Simulation summary

Calculations on monoclinic WMo3S5Se3 (space group No. 6) (shear strain of +4.5% between the [010] and [001] directions) with LDA yield a calculated direct band gap of 1.143 eV.
With revPBE, we obtain for BaSnTe2 (space group R-3m) an E_f of -1.1 eV per atom.
With PET-OMat-S (machine-learned potential), we obtain for a freestanding sheet of SnS a lowest ω_opt(Γ) (< 0 if imaginary) of 56.83 1/cm.
Calculations on orthorhombic VReIrPt (space group No. 25) (under biaxial strain of -4.5% in the (001) plane) with LAK yield a DOS near EF (about ±0.2 eV) of 0.549 states/eV per atom and a mean magnitude of the group velocity on the Fermi surface of 4.620 10⁵ m/s.
With PBE, we obtain for tetragonal Ho4FeAs (space group No. 124) a cell volume per atom of 24 Å3/atom.
Calculations on rhombohedral SiGe (space group No. 166) (uniaxial strain ∥ [11-20]: -2%) with PBE yield a cell parameter along the c axis of 19.47 Å, a density of 3.832 g/cm3, a mean NN distance of 2.388 Å, a shortest Ge–X distance (X in the first shell) of 2.413 Å, a longest center-to-vertex distance in the Ge coordination polyhedron of 2.492 Å and a mean ε_trans of 0.384 %.
Calculations on tetragonal TaRu (space group No. 123) (under biaxial strain of +1% in the (001) plane) with PBE yield a DOS near EF (about ±0.2 eV) of 1.042 states/eV per atom, a mean magnitude of the group velocity on the Fermi surface of 4.606 10⁵ m/s, a ΔE vs. the undeformed cell of 3.586 meV atom⁻¹ and a mean in-plane stress (negative in compression) of 3.464 GPa.
Calculations on hexagonal HfNi6Ge3Si3 (space group No. 187) (under biaxial strain of -2.25% in the (0001) plane) with PET-MAD-S 1.6 (machine-learned potential) yield a cell volume per atom of 12 Å3/atom.
With PBE+D4, we obtain for In2SeS (space group P-3m1) a calculated bandgap of 0.5 eV.
With PBEsol, we obtain for hexagonal KCoNiIn9 (space group No. 187) a cell parameter a of 8.650 Å, a cell parameter along the c axis of 4.266 Å, a density of 7.147 g/cm3, a mean NN distance of 2.770 Å, a shortest In–X distance (X in the first shell) of 2.494 Å and a longest center-to-vertex distance in the In coordination polyhedron of 3.267 Å.
In experiments on MgTe (wurtzite, P63mc) at ambient pressure, the density is 3.85 g/cm³. Calculations on hexagonal MgTe (space group No. 194) (under 8 GPa) with LDA yield a cell parameter a of 4.608 Å, a cell parameter along the c axis of 5.748 Å, a density of 4.774 g/cm3, a mean NN distance of 2.660 Å, a shortest Mg–X distance (X in the first shell) of 2.660 Å and a longest center-to-vertex distance in the Mg coordination polyhedron of 2.874 Å.
Calculations on trigonal NiCuAl3 (space group No. 156) with PBEsol yield a density of 4.833 g/cm3, a mean NN distance of 2.425 Å, a cell parameter a of 4.062 Å, a cell parameter along the c axis of 4.885 Å and a ⟨d⟩ from the Ni site to its 11 NNs of 2.546 Å.
With PBEsol, we obtain for tetragonal Pb2ZrSnO6 (space group No. 123) (remark: doubtful: it includes the strain energy of another functional's geometry) an E_f of -2.0 eV per atom.
With PBEsol, we obtain for cubic AgCaLaTeO6 (space group No. 216) a cell volume per atom of 14 Å3/atom.
With LDA, we obtain for KTlTeI6 (space group P42/mmc) (at 3 GPa) a cell parameter a of 7.639 Å, a cell parameter along the c axis of 10.69 Å, a density of 6.031 g/cm3, a mean NN distance of 3.051 Å and an average distance from the I site to its first coordination shell of 2.836 Å.
As measured, AgGaTe2 (I-42d) has a band gap of 1.32 eV (chalcopyrite, 300 K). Calculations on tetragonal AgGaTe2 (space group No. 122) with HSE06@PBE yield a calculated direct band gap of 1.115 eV.
With r2SCAN, we obtain for orthorhombic TiSi (space group No. 65) (uniaxial strain ∥ [001]: -3.6%) a DOS near EF (about ±0.2 eV) of 0.547 states/eV per atom and a mean magnitude of the group velocity on the Fermi surface of 4.764 10⁵ m/s.
Calculations on trigonal InBN2 (space group No. 156) with r2SCAN (remark: doubtful: it includes the strain energy of another functional's geometry) yield an E_f of 0.1 eV per atom.
Measurements on GeO2 (rutile, P42/mnm) at ambient pressure find a band gap of 4.68 eV (10 K, optical absorption). Calculations on rutile GeO2 (under 10 GPa) with PBE yield a calculated direct band gap of 1.730 eV.
With PET-OMat-S (machine-learned potential), we obtain for cubic MnAu2Al (space group No. 225) a lowest ω_opt(Γ) (< 0 if imaginary) of 80.54 1/cm.
With PBE, we obtain for SrMgOS (space group R3m) (at 16 GPa) a me* of 0.48 m₀.
Calculations on trigonal Co3Al (space group No. 164) (uniaxial strain ∥ [11-20]: -3%) with r2SCAN yield a calculated bandgap of 0.0 eV.
Measurements on CdZn3Se4 (alloy, F-43m) find a band gap of 2.46 eV (film, 15 K, photoluminescence). Calculations on cubic CdZn3Se4 (space group No. 215) (keeping the CdZn3S4 lattice) with GLLB-SC yield a calculated bandgap of 2.7 eV.
With PBE, we obtain for a sheet of Zr2P2ClBr (+1% biaxial strain in its plane) a calculated direct band gap of 0.988 eV.
With PBE, we obtain for orthorhombic YScIn2N4 (space group No. 25) (uniaxial strain ∥ [100]: +1.6%) a ΔE vs. the undeformed cell of 2.774 meV atom⁻¹ and a uniaxial stress (+ tensile, − compressive) of 4.356 GPa.
Calculations on cubic HfZn (space group No. 221) with optB88-vdW (remark: without LO-TO splitting) yield an ω_max(Γ) of 157 1/cm.
With SevenNet-l3i5 (machine-learned potential), we obtain for trigonal LiCuB2C2 (space group No. 164) an E_f of -0.1 eV per atom.
Calculations on Ba2TiPbO6 (space group P4/mmm) with SevenNet-0 (machine-learned potential) (remark: without LO-TO splitting) yield an ω_max(Γ) of 619 1/cm.
Calculations on hexagonal TaNbC2 (space group No. 187) (under biaxial strain of +1.2% in the (11-20) plane) with PBEsol yield a DOS near EF (about ±0.2 eV) of 0.854 states/eV per atom and a mean magnitude of the group velocity on the Fermi surface of 3.281 10⁵ m/s.
With revPBE, we obtain for monoclinic ScVMo2 (space group No. 10) (under biaxial strain of +3% in the (010) plane) a cell volume per atom of 17 Å3/atom.
With HSE06@PBE, we obtain for orthorhombic Rb2TaNbO6 (space group No. 25) (under 5 GPa) a calculated direct band gap of 4.011 eV.
Calculations on hexagonal NbMoS4 (space group No. 187) with PBE+D3(BJ) yield a cell volume per atom of 18 Å3/atom.